DFT results

YVO3(1 2 1) surface (Pnma) / the study of adsorption in HSE06 (starting from r2SCAN's structures) / H2O adsorption energy (HSE06) -1.06 eV / NH3 adsorption energy (HSE06) -1.21 eV / adsorption energy of H2O relative to that of NH3 at the HSE06 level 0.15 eV
Ag2HgSiSe4 (I-42m) / a search for surface states (r2SCAN) (remark: may differ on a face or cut of like energy; a narrow gap among heavy atoms, without spin-orbit coupling) / theoretical intrusion of empty surface bands into the bulk gap 0.00 eV / theoretical band gap narrowing due to occupied surface states 0.00 eV / theoretical total in-gap energy width of surface states 0.00 eV
Sc3Ni3Al (Cmcm) / r2SCAN / net magnetic moment μ 0.0 μB per atom
Mn2Fe3Al4 (P1) / r2SCAN / maximum local moment m_max 3.53 μB / magnetisation μ_0M 0.00 T / abs((N_↑ − N_↓)/(N_↑ + N_↓)) at E_F 0.00 % / lowest energy among non-FM spin configurations, referenced to FM -19 meV per magnetic atom
BiNb2O6 (C2/m) / r2SCAN / net magnetic moment μ 0.0 μB per atom
Tm6CoBi2 (P-62m) / r2SCAN / compression modulus 64 GPa
RbBa2Bi5 (Cmc21) / r2SCAN+rVV10 / shear modulus of elasticity 10 GPa / tensile modulus 27 GPa
S-phase MgCuAl2(1 3 0) surface / r2SCAN / vacuum work function 4.1 eV
Tl3SiTe3 (P-1) / HSE06 / theoretical direct gap E_g^dir 1.46 eV / theoretical electronic band gap E_g with SOC included 1.24 eV
ScGa7N8 (Cm), interstitial nickel (Ni_i) / the study of a defect (r2SCAN, against HSE06's band edges) / E_form (mid-gap Fermi level, growth conditions favoring the defect) 3.94 eV / midgap interstitial formation energy E_form relative to the elemental phase 3.29 eV
BaGeTeO6 (P-6c2) / DD-r2SCANH with spin-orbit coupling / theoretical energy gap 6.6 eV
Zr5TaSi4(2 0 1) surface (P4/m) / r2SCAN+rVV10 / surface energy 2.3 J/m2
Sn4Se3S (R3m) / HSE06 / theoretical direct gap E_g^dir 0.65 eV / theoretical electronic band gap E_g with SOC included 0.46 eV / volumetric mass density 5.44 g/cm³ / decomposition energy (negative if stable) 48 meV/atom [lab value: Sn4Se3S (alloy, Pnma): band gap 0.99 eV (77 K), band gap 0.94 eV (300 K)]
YScO2 (R-3m), temperature: 1800 / PET-MAD, by classical dynamics at 300 K / linear thermal expansion coefficient at 300 K from molecular dynamics with a universal interatomic potential 7.8 10⁻⁶/K
La36W5MoO72 (P-1) / r2SCAN / net magnetic moment μ 0.0 μB per atom
ReNi2 (Immm) / r2SCAN / net magnetic moment μ 0.0 μB per atom